DFT results

formula, symmetry, case, functional, volume [Å³ per atom], experiment
Sn2HfSiO8, Imm2, -, DFT (PBEsol), 11.1, -
BaSrNBr, R3m, -, PET-OMAD-S (machine-learned potential), 25.7, -
Ba2AuSi, R3m, -, DFT-LDA, 35.0, -
NaCl-type ScSe, -, -, MS-PBEl, 20.7, volume = 20.09 Å³/atom (diffraction)
Li4Rh4PbSi3, I4mm, -, r2SCAN meta-GGA, 17.1, -
ZrTiSe2S4, Pm, -, r²SCAN+D3(BJ), 20.6, -
yttrium scandium indium nitride (YScIn2N4), P4mm, [001] axis strained uniaxially by -1%, r2SCAN meta-GGA, 12.9, -
BaIn2S2Se2, Cccm, -, DFT (PBEsol), 29.0, -
Na2CaSbH, P4/mmm, -, SCAN, 21.6, -
LiNbO3-type ZnTiO3, R3c, -, DFT (PBEsol), 10.2, -
intermetallic WNb, P42/mmc, -, r2SCAN meta-GGA, 17.1, -
MgCd4S2Se3, R3m, [0001] axis strained uniaxially by -3%, r2SCAN meta-GGA, 26.6, -
TaWMoAs3, R3, -, DFT (PBEsol), 16.2, -
rubidium indium iodide (Rb3InI4), Cmmm, -, DFT (PBEsol), 46.2, -
thortveitite-type Sc2Ge2O7, -, -, MACE-MPA-0 (machine-learned potential), 12.9, -
gold copper sulfide (AuCuS), Cmcm, -, HSE06 hybrid DFT, 19.3, -